{"compound": "Rb₂HgPdCl₆", "space_group": "I4/mmm", "method": "r2SCAN+rVV10 shifted to the HSE06 gap", "long-wavelength refractive index": 2.17, "electronic part of the relative permittivity (εel)": 4.72, "RI at 589 nm": 2.91, "double refraction at long wavelengths": 0.249, "optical anisotropy Δn (589 nm)": 1.259, "E_onset (direct absorption, α = 1/μm) [eV]": 2.16}
{"compound": "C₉H₉Cl₂N₃O₃S", "space_group": "P1̄", "method": "r2SCAN+rVV10 shifted to the HSE06 gap", "long-wavelength refractive index": 1.74, "electronic part of the relative permittivity (εel)": 3.03, "RI at 589 nm": 1.78, "double refraction at long wavelengths": 0.331, "optical anisotropy Δn (589 nm)": 0.366, "reciprocal dispersive power": 29}
{"compound": "MnPtCl₆", "space_group": "C2", "method": "r2SCAN+U+rVV10 shifted to the HSE06 gap", "long-wavelength refractive index": 2.07, "electronic part of the relative permittivity (εel)": 4.29, "RI at 589 nm": 2.18, "double refraction at long wavelengths": 0.049, "optical anisotropy Δn (589 nm)": 0.061, "E_onset (direct absorption, α = 1/μm) [eV]": 2.84}
{"compound": "CoAl₂Se₄", "space_group": "R3̄m", "method": "r2SCAN+rVV10 shifted to the HSE06 gap", "long-wavelength refractive index": 2.47, "electronic part of the relative permittivity (εel)": 6.11, "RI at 589 nm": 2.67, "double refraction at long wavelengths": 0.044, "optical anisotropy Δn (589 nm)": 0.107, "E_onset (direct absorption, α = 1/μm) [eV]": 2.36}
{"compound": "Sr₂GaIrO₆", "space_group": "P2₁/c", "method": "r2SCAN shifted to the HSE06 gap", "long-wavelength refractive index": 2.74, "electronic part of the relative permittivity (εel)": 7.50, "RI at 589 nm": 1.53, "double refraction at long wavelengths": 0.229, "optical anisotropy Δn (589 nm)": 0.845, "E_onset (direct absorption, α = 1/μm) [eV]": 1.49}
{"compound": "Cd(SH)Cl", "space_group": "Pmn2₁", "method": "r2SCAN shifted to the HSE06 gap", "long-wavelength refractive index": 2.02, "electronic part of the relative permittivity (εel)": 4.07, "RI at 589 nm": 2.08, "double refraction at long wavelengths": 0.018, "optical anisotropy Δn (589 nm)": 0.025, "reciprocal dispersive power": 20}
{"compound": "C₇H₅AgN₄", "space_group": "P2₁/c", "method": "r2SCAN+rVV10 shifted to the HSE06 gap", "long-wavelength refractive index": 1.89, "electronic part of the relative permittivity (εel)": 3.57, "RI at 589 nm": 1.94, "double refraction at long wavelengths": 0.413, "optical anisotropy Δn (589 nm)": 0.464, "reciprocal dispersive power": 22}
{"compound": "GdI₄", "space_group": "C2/m", "method": "r2SCAN+rVV10 shifted to the HSE06 gap", "long-wavelength refractive index": 1.95, "electronic part of the relative permittivity (εel)": 3.81, "RI at 589 nm": 2.05, "double refraction at long wavelengths": 0.144, "optical anisotropy Δn (589 nm)": 0.185, "E_onset (direct absorption, α = 1/μm) [eV]": 2.38}
{"compound": "NaY₂SbO₆", "space_group": "R3", "method": "r2SCAN shifted to the HSE06 gap", "long-wavelength refractive index": 1.83, "electronic part of the relative permittivity (εel)": 3.36, "RI at 589 nm": 1.86, "double refraction at long wavelengths": 0.032, "optical anisotropy Δn (589 nm)": 0.033, "reciprocal dispersive power": 45}
{"compound": "BaCaSi", "space_group": "Pnma", "method": "r2SCAN shifted to the HSE06 gap", "long-wavelength refractive index": 3.69, "electronic part of the relative permittivity (εel)": 13.6, "RI at 589 nm": 3.79, "double refraction at long wavelengths": 0.114, "optical anisotropy Δn (589 nm)": 0.763, "E_onset (direct absorption, α = 1/μm) [eV]": 0.69}
{"compound": "PbPtF₆", "space_group": "R3̄m", "method": "r2SCAN shifted to the HSE06 gap with spin–orbit coupling", "long-wavelength refractive index": 1.82, "electronic part of the relative permittivity (εel)": 3.31, "RI at 589 nm": 1.85, "double refraction at long wavelengths": 0.076, "optical anisotropy Δn (589 nm)": 0.080, "reciprocal dispersive power": 37}
{"compound": "HgZnS2", "space_group": "Cm", "method": "r2SCAN shifted to the HSE06 gap", "long-wavelength refractive index": 2.55, "electronic part of the relative permittivity (εel)": 6.53, "RI at 589 nm": 2.78, "double refraction at long wavelengths": 0.058, "optical anisotropy Δn (589 nm)": 0.132, "E_onset (direct absorption, α = 1/μm) [eV]": 1.60}
{"compound": "PbBiVO₅", "space_group": "C2/m", "method": "r2SCAN shifted to the HSE06 gap", "long-wavelength refractive index": 2.26, "electronic part of the relative permittivity (εel)": 5.10, "RI at 589 nm": 2.34, "double refraction at long wavelengths": 0.083, "optical anisotropy Δn (589 nm)": 0.090, "reciprocal dispersive power": 21}
{"compound": "Rb₂Nd₂PaS₆", "space_group": "C2/m", "method": "r2SCAN+rVV10 shifted to the HSE06 gap", "long-wavelength refractive index": 2.12, "electronic part of the relative permittivity (εel)": 4.48, "RI at 589 nm": 2.38, "double refraction at long wavelengths": 0.196, "optical anisotropy Δn (589 nm)": 0.609, "E_onset (direct absorption, α = 1/μm) [eV]": 1.93}
{"compound": "K₂Pb₂TeS₂", "space_group": "C2/m", "method": "r2SCAN shifted to the HSE06 gap with spin–orbit coupling", "long-wavelength refractive index": 2.71, "electronic part of the relative permittivity (εel)": 7.33, "RI at 589 nm": 2.67, "double refraction at long wavelengths": 1.076, "optical anisotropy Δn (589 nm)": 1.199, "E_onset (direct absorption, α = 1/μm) [eV]": 1.20}
{"compound": "Cs₃LuSb₂O₆", "space_group": "P3̄m1", "method": "r2SCAN shifted to the HSE06 gap", "long-wavelength refractive index": 1.90, "electronic part of the relative permittivity (εel)": 3.60, "RI at 589 nm": 1.95, "double refraction at long wavelengths": 0.077, "optical anisotropy Δn (589 nm)": 0.091, "reciprocal dispersive power": 22}
{"compound": "SrCa₅O₆", "space_group": "C2/m", "method": "r2SCAN shifted to the HSE06 gap", "long-wavelength refractive index": 1.82, "electronic part of the relative permittivity (εel)": 3.31, "RI at 589 nm": 1.85, "double refraction at long wavelengths": 0.001, "optical anisotropy Δn (589 nm)": 0.001, "reciprocal dispersive power": 42}
{"compound": "Rb₂CeBr₈", "space_group": "C2/m", "method": "r2SCAN+rVV10 shifted to the HSE06 gap", "long-wavelength refractive index": 1.88, "electronic part of the relative permittivity (εel)": 3.53, "RI at 589 nm": 2.03, "double refraction at long wavelengths": 0.422, "optical anisotropy Δn (589 nm)": 0.528, "E_onset (direct absorption, α = 1/μm) [eV]": 2.38}
{"compound": "Ba₃Gd₄O₉", "space_group": "R32", "method": "r2SCAN shifted to the HSE06 gap", "long-wavelength refractive index": 1.96, "electronic part of the relative permittivity (εel)": 3.85, "RI at 589 nm": 2.00, "double refraction at long wavelengths": 0.012, "optical anisotropy Δn (589 nm)": 0.015, "reciprocal dispersive power": 35}
{"compound": "NaZnSiO₃(OH)", "space_group": "P2₁2₁2₁", "method": "r2SCAN shifted to the HSE06 gap", "long-wavelength refractive index": 1.58, "electronic part of the relative permittivity (εel)": 2.51, "RI at 589 nm": 1.60, "double refraction at long wavelengths": 0.015, "optical anisotropy Δn (589 nm)": 0.016, "reciprocal dispersive power": 61}
{"compound": "CaMg14NiO16", "space_group": "P4/mmm", "method": "r2SCAN+U shifted to the HSE06 gap", "long-wavelength refractive index": 1.72, "electronic part of the relative permittivity (εel)": 2.95, "RI at 589 nm": 1.73, "double refraction at long wavelengths": 0.014, "optical anisotropy Δn (589 nm)": 0.016, "reciprocal dispersive power": 60}
{"compound": "CaZnSi₂O₆", "space_group": "C2/c", "method": "r2SCAN shifted to the HSE06 gap", "long-wavelength refractive index": 1.64, "electronic part of the relative permittivity (εel)": 2.69, "RI at 589 nm": 1.65, "double refraction at long wavelengths": 0.045, "optical anisotropy Δn (589 nm)": 0.047, "reciprocal dispersive power": 68, "measured": "refractive index = 1.72 (powder, at 589 nm, middle principal value, optical microscopy)"}
{"compound": "Ca2CuScO3Se", "space_group": "P4/nmm", "method": "r2SCAN shifted to the HSE06 gap", "long-wavelength refractive index": 2.24, "electronic part of the relative permittivity (εel)": 5.03, "RI at 589 nm": 2.36, "double refraction at long wavelengths": 0.005, "optical anisotropy Δn (589 nm)": 0.028, "E_onset (direct absorption, α = 1/μm) [eV]": 2.65}
{"compound": "Cs2Mg2SbAs", "space_group": "P4mm", "method": "r2SCAN+rVV10 shifted to the HSE06 gap", "long-wavelength refractive index": 2.64, "electronic part of the relative permittivity (εel)": 6.98, "RI at 589 nm": 3.05, "double refraction at long wavelengths": 0.073, "optical anisotropy Δn (589 nm)": 0.159, "E_onset (direct absorption, α = 1/μm) [eV]": 1.89}